Simulation summary

With PET-OMat-S (machine-learned potential), we obtain for ordered NaTa0.5Nb0.5O3 (P4/mmm, #123) (-1.5% biaxial strain in the (001) plane) a cell volume per atom of 12.4 Å^3/atom.
With DFT (PBE), we obtain for B3 AlSb a cell volume per atom of 30.3 Å^3/atom. In the lab, it shows a volume of 28.86 Å³/atom (diffraction).
With DFT (PBEsol), we obtain for zincblende GaP a cell volume per atom of 20.1 Å^3/atom. When GaP (F-43m) is measured, the volume is 20.24 Å³/atom (diffraction).
With optB88-vdW, we obtain for HfSe2 (Pa-3, #205) a cell volume per atom of 23.9 Å^3/atom.